Calculated properties

With mTASK, we obtain for n = 2 Ruddlesden–Popper Sr3Ti2O7 a theoretical bandgap energy of 3.04 eV. As measured, it has a band gap of 3.2 eV (layered perovskite).
Calculations on Au5Ag (space group Cmmm) with GGA-PBEsol yield a theoretical bandgap energy of 0.00 eV.
Calculations on BaSrCdB2O6 (space group Cm) with HSE06 hybrid DFT yield a theoretical bandgap energy of 4.93 eV.
With CAM-B3LYP, we obtain for BaAg2GeSSe3 (space group P1) (+2% uniaxial strain along [100]) a theoretical bandgap energy of 3.78 eV.
Calculations on MgZr3N (space group Pm-3m) (on the lattice of MgTi3N) with HSE06 hybrid DFT yield a theoretical bandgap energy of 0.00 eV.
With HSE12s, we obtain for 3R-NbSe2 (space group R3m) (-1% uniaxial strain along [11-20]) a theoretical bandgap energy of 0.00 eV. When unstrained NbSe2 (P63/mmc) is measured, the band gap is 0 eV (a metal, no gap).
With HSE06 hybrid DFT, we obtain for ferroelectric LiTaO3 (at 5 GPa) a theoretical bandgap energy of 5.56 eV. As measured, LiTaO3 (R3c) at ambient pressure has a band gap of 4.7 eV.
With SCAN, we obtain for Ga4AlSb5 (space group Imm2) (+2.25% shear strain between [001] and [010]) a theoretical bandgap energy of 0.20 eV. When Al0.2Ga0.8Sb (alloy, F-43m) is measured, the band gap is 0.94 eV (300 K, cast ingot, p-type 8.6e17 to 2.8e18 cm-3, optical).
Calculations on B-Ta2O5 (space group C2/c) with HSE06 hybrid DFT yield a theoretical bandgap energy of 4.73 eV. Measurements on Ta2O5 (phase not stated) find a band gap of 4.0 eV.
Calculations on SnZnO2 (space group P6_3mc) with GW (G₀W₀@HSE06) yield a theoretical bandgap energy of 1.75 eV.
With r2SCAN meta-GGA, we obtain for In3AlAs4 (space group Pm) (on the lattice of In3AlSb4) a theoretical bandgap energy of 0.00 eV.
Calculations on GaAl4AsSb4 (space group R3m) (+1.5% biaxial strain in the (0001) plane) with HISS yield a theoretical bandgap energy of 0.64 eV.
Calculations on SnSeTe (space group P-3m1) (-3% biaxial strain in the (0001) plane) with HISS yield a theoretical bandgap energy of 0.00 eV.
With DD-RSH-CAM, we obtain for Rb2BaSn2Te4 (space group C2/m) a theoretical bandgap energy of 1.21 eV.
With DFT-LDA, we obtain for In3IrAu2 (space group P4/mmm) (on the lattice of Mg3IrAu2) a theoretical bandgap energy of 0.00 eV.
Calculations on Pd4Ga (space group Cmmm) with TM yield a theoretical bandgap energy of 0.00 eV.
Calculations on LaRuSn3 (space group I4mm) with DFT-LDA yield a theoretical bandgap energy of 0.00 eV. Experiment gives LaRuSn3 (Pr3Rh4Sn13 type, Pm-3n) a band gap of 0 eV (a metal, no gap).
With HSE06 hybrid DFT, we obtain for Mg2Sn3 (space group R-3m) (on the lattice of Mg2In3) a theoretical bandgap energy of 0.00 eV.
Calculations on InSbGeTe4 (space group R3m) (-1% biaxial strain in the (0001) plane) with rev-vdW-DF2 (remark: doubtful: the gap is so narrow that the bands may be crossed or inverted) yield a theoretical bandgap energy of 0.08 eV.
Calculations on LaScGa2 (space group P4/mmm) (+1% uniaxial strain along [001], other dimensions held) with HSE06 hybrid DFT yield a theoretical bandgap energy of 0.00 eV.
Calculations on B2AsP (space group P3m1) (1 + 1 superlattice) with HSE06 hybrid DFT yield a theoretical bandgap energy of 1.72 eV.
With DD-r²SCANH, we obtain for Mg2PN3 (space group Cmc21) (-1% biaxial strain in the (100) plane) a theoretical bandgap energy of 6.23 eV. As measured, unstrained Mg2PN3 (Cmc21) has a band gap of 5.3 eV (powder, N K-edge X-ray emission and absorption spectroscopy).
With HSE06 hybrid DFT, we obtain for VWRhPd (space group Pmmm) a theoretical bandgap energy of 0.00 eV.
Calculations on W2Ti2CuAl3 (space group P4mm) with HSE12s+SOC yield a theoretical bandgap energy of 0.00 eV.